DFT results

At the vdW-DF2 level, tetragonal Tl6SI4 (space group No. 128) shows an energy of formation of -0.70 eV/atom. In the lab, it shows a formation enthalpy of -595.1 kJ/mol, or -0.5607 eV/atom (298 K, EMF).
At the LAK level, Pt2B (space group P63/mmc) shows a lattice constant a of 2.977 Å and a lattice constant c of 10.426 Å.
According to revPBE+D3, CsGdCdSe3 (space group Cmcm) has a spin moment of Gd of 6.89 μB.
According to vdW-DF2, monoclinic Ba2V4Te3O18 (space group No. 15) has a lattice constant a of 20.748 Å, a lattice constant b of 5.800 Å, a lattice constant c of 15.005 Å and a cell angle β of 99.18 degrees.
At the r2SCANh level, CdSb-type ZnSb shows a volume of 24.4 Å³/atom. Experiment gives it a volume of 24.41 Å³/atom (diffraction).
At the BLYP level, Bi12TiO20 (space group I23) shows a theoretical band gap of 2.56 eV. In experiments on Bi12TiO20 (I23), the band gap is 3.1 eV (optical absorption edge).
According to MS2, Heusler Co2FeGe (space group Fm-3m) has an energy of formation of -0.26 eV/atom. Experimentally, it has a formation enthalpy of -46 kJ/mol (give or take 0.022, at 298 K, by direct synthesis calorimetry).
At the DFT (LDA) level, cubic RbBH4 (space group F-43m) shows a volume of 12.3 Å³/atom.
According to G0W0@HSE06, triclinic RuP4 (on the r2SCAN structure) has a theoretical least direct gap of 2.03 eV. Experiment gives RuP4 (P-1) a band gap of 0.64 eV (h, triclinic, powder, 400 to 550 K, thermal gap, twice the resistivity activation energy, resistivity vs temperature).
At the BLYP level, hexagonal YInO3 (space group No. 185) shows an electronic permittivity of 4.43.
According to r2SCAN0, double perovskite Ba2YTaO6 (space group No. 225) has a theoretical band gap of 6.15 eV. As measured, it has a band gap of 4.6 eV (powder, diffuse reflectance).
According to BEEF-vdW, Cu6Sn5 (space group C2/c) has a volume of 19.0 Å³/atom. When Cu6Sn5 (C2/c) is measured, the volume is 17.78 Å³/atom (diffraction).
At the r2SCAN+rVV10 level, B33 HfPt (space group Cmcm) shows a volume of 18.4 Å³/atom. Experiment gives HfPt (Pm-3m) a volume of 16.85 Å³/atom (diffraction).
At the LAK level, triclinic K2B4O7 (space group No. 2) shows a volume of 11.9 Å³/atom. In experiments on it, the volume is 11.92 Å³/atom (diffraction).
At the AM05 level, goslarite (ZnSO4·7H2O) shows a lattice constant a of 6.717 Å, a lattice constant b of 11.914 Å and a lattice constant c of 12.139 Å.
According to LAK, hcp Cd has a longitudinal speed of sound of 2.50 km/s, a transverse speed of sound of 1.43 km/s and a Debye temperature of 144 K. Measurements on it find a longitudinal speed of sound of 2780 m/s (293 K), a transverse speed of sound of 1500 m/s (from measured elastic properties) and a Debye temperature of 160 K (calorimetric, from specific heat at higher temperatures).